Crystal; Symmetry; System; Method; Remark; Result; observed
WS2 (tungsten disulphide); P6_3/mmc; (0001)-plane biaxial strain: +2.4%, cell clamped out of plane; optB86b-vdW; without LO-TO splitting; highest zone-center phonon 420 cm-1; unstrained WS2 (P63/mmc): highest zone-centre phonon = 438.3 cm⁻¹ (powder, 300 K, infrared reflectance)
PtCu5; P4/mmm; -; DFT-PBEsol; -; formation energy -0.04 eV/atom; -
Si2GeO6; C222; -; DFT-PBEsol; -; volume 14.9 Å³/atom; -
Sc4AlN5; R-3m; -; MACE-MPA-0 (machine-learned potential); -; volume 10.9 Å³/atom; -
cubic tricesium hexafluoroaluminate; -; +2% [111] uniaxial strain, lateral dimensions fixed; DFT-PBEsol; -; electron effective mass 0.43 m_e; -
ScInAl2N4; P-42m; -; PET-OMAD-S+D3(BJ) (machine-learned potential); -; volume 12.3 Å³/atom; -
α-GeTe; R3m; -; DFT-PBEsol; without LO-TO splitting; highest zone-center phonon 123 cm-1; highest zone-centre phonon = 127 cm⁻¹ (rhombohedral ferroelectric, Raman scattering)
hawleyite (cadmium sulphide); -; biaxially strained by -1% in the (001) plane; PET-OMat-S (machine-learned potential); -; volume 26.0 Å³/atom; unstrained CdS (F-43m): volume = 24.81 Å³/atom (diffraction)
InGaScAlO6; Cm; -1.2% biaxial strain in the (001) plane; BLYP; -; volume 12.4 Å³/atom; -
MoSTe; -; freestanding sheet; r2SCAN+rVV10; doubtful; electron affinity 3.45 eV; -
RuTa3O8; Cmmm; -; DFT-PBE; -; formation energy -2.36 eV/atom; -
ZnSnO2; P4mm; -; SevenNet-0+D3(BJ) (machine-learned potential); doubtful: it relaxed to a cell whose proportions differ from the given one's by over 8%; lowest optical phonon at the zone centre (negative if imaginary) 128.8 cm⁻¹; -
TaNbV2N4; Pmm2; +3% biaxial strain in the (001) plane; DFT-PBEsol; -; "longest distance from N to its first shell of neighbours 2.200 Å; strain normal to the (001) plane -1.581 %"; -
Zr2Ag; I4/mmm; -; CHGNet 0.3.0 (machine-learned potential); "doubtful: it relaxed to a cell whose proportions differ from the given one's by over 8%; without LO-TO splitting"; highest zone-center phonon 174 cm-1; -
WMo6CrN8; Pm; -1% biaxial strain in the (001) plane; DFT (LDA); -; "lattice constant a 4.800 Å; lattice constant b 2.771 Å; lattice constant c 11.24 Å; density 10.26 g/cm³; mean distance to the nearest neighbour 2.098 Å; shortest distance from N to its first shell of neighbours 2.041 Å"; -
wurtzite magnesium selenide; -; -; MACE-MPA-0+D3(BJ) (machine-learned potential); -; "elastic constant C44 15.45 GPa; Poisson's ratio (Hill average) 0.354; longitudinal speed of sound in a polycrystal 4.694 km/s; transverse speed of sound in a polycrystal 2.230 km/s; elastic Debye temperature 251.8 K"; -
IrCo; C2/m; -; DFT-PBEsol; -; "density of states within about 0.2 eV of the Fermi level 1.253 states/eV per atom; mean Fermi velocity 3.036 10⁵ m/s; spin polarisation near the Fermi level 2.00 %; largest spin moment on one atom 1.505 μB"; -
hexagonal-diamond Ge; P63/mmc; +1% uniaxial strain along [11-20]; PET-OMAD-S (machine-learned potential); without LO-TO splitting; highest zone-center phonon 283 cm-1; unstrained Ge (4-layer polytype, P63/mmc): highest zone-centre phonon = 299 cm⁻¹ (powder, Raman)
Sn3Ge2SiN8; C2/m; +1% strain applied along the [001] axis; DFT-PBEsol; -; volume 11.3 Å³/atom; -
L10 CoPd; -; -; DFT-PBEsol; -; "density 10.77 g/cm³; mean distance to the nearest neighbour 2.618 Å; lattice constant a 2.631 Å; lattice constant c 3.683 Å; mean distance from the Pd site to its 12 nearest neighbours 2.622 Å"; -
Re2S2SeTe; P3m1; -; DFT (LDA); -; "density of states within about 0.2 eV of the Fermi level 0.825 states/eV per atom; largest spin moment on one atom 0.000 μB"; -
SnGeSe2; -; freestanding sheet, biaxial in-plane strain ε = +2.4%; DFT-PBEsol; doubtful; electron affinity 3.72 eV; -
TiSiC2; P3m1; biaxially strained by -1% in the (0001) plane; DFT (LDA); -; volume 11.2 Å³/atom; -
CaNbO3; Pm-3m; at the lattice parameters of CaTiO3; DFT-PBEsol; -; density of states within about 0.2 eV of the Fermi level 0.204 states/eV per atom; -